Computed values

Q: What does r2SCAN+rVV10 give for cubic ThS2 (space group Fm-3m, cubic)?
A: The net spin moment is 0.00 μB/atom.

Q: What does r2SCAN meta-GGA give for naldrettite (Pd2Sb)?
A: The mass per unit volume is 10.53 g/cm³, the decomposition energy (negative if stable) is -2 meV atom⁻¹, the cohesive energy Ec is 4.03 eV atom⁻¹ and the DOS(EF) is 0.24 per eV per atom.
Experimentally, it has a density of 10.694 g/cm³ (naldrettite, calculated from X-ray cell).

Task: estimate the band alignment in G0W0 (on r2SCAN's bands) result for a (100)-oriented orthorhombic GeS surface.
Answer: ionization energy (G0W0) 5.57 eV and G0W0 electron affinity 3.86 eV
In experiments on GeS (Pnma), the electron affinity is 4.11 eV (photoemission ionisation energy minus band gap). In experiments on GeS (orthorhombic layered, Pnma), the ionisation energy is 5.74 eV (XPS).

Task: estimate the VASP (PBE) result for Pd deposited on Rh(100) at 410 K and 0.5 ML/s.
Answer: energy barrier for adatom migration on a terrace 0.694 eV, barrier for diffusion down a step 0.729 eV, log₁₀(N_isl/cm⁻²) 12.73, fraction of the seed layer still exposed at 1 ML 22.0 % and fraction of atoms exchanged into the seed layer 0.0 %

Q: What does our DFT code (PBEsol) give for SiC: 4H-SiC with 3 C removed, structure d7bedb?
A: The energy relative to the initial configuration is 0.36 eV.

Q: What does r2SCAN meta-GGA give for a (001)-oriented orthorhombic BaNiP surface (space group Pnma, orthorhombic) (non-spin-polarized)?
A: The workfunction is 1.82 eV.

Q: What does r2SCAN meta-GGA give for ThRu2Be3 (space group P6/mmm)?
A: The mass per unit volume is 9.00 g/cm³, the cohesive energy Ec is 5.21 eV atom⁻¹ and the DOS(EF) is 0.819 per eV per atom.

Q: What does r2SCAN meta-GGA give for a (10-17)-oriented rhombohedral NaTaN2 surface (space group R-3m, rhombohedral)?
A: The γ_surf is 1.06 J/m².

Task: estimate the PBE bands corrected to HSE06 with PBE electron-phonon scattering, in energy-diffusion and device equations result for ZB-BN of thickness 10 µm with 1 × 10¹⁶ dopants per cm³.
Answer: BV 3120 V

Task: estimate the rev-vdW-DF2 result for monoclinic Pb7ZnI16 (space group C2/m, monoclinic).
Answer: formation energy per atom -0.60 eV atom⁻¹

Task: estimate the r2SCAN meta-GGA result for LiCuSnF6 (space group P312).
Answer: mass per unit volume 4.73 g/cm³, decomposition energy (negative if stable) 85 meV atom⁻¹, cohesive energy Ec 4.02 eV atom⁻¹ and DOS(EF) 0.10 per eV per atom

Q: What does VASP (HSE06 on PBE+U geometries) give for Hg in 4 nm of Ga17In19N36?
A: The defect level above the VBM is 0.7387 eV and the log10 of the nonradiative SRH lifetime is -7.66 s.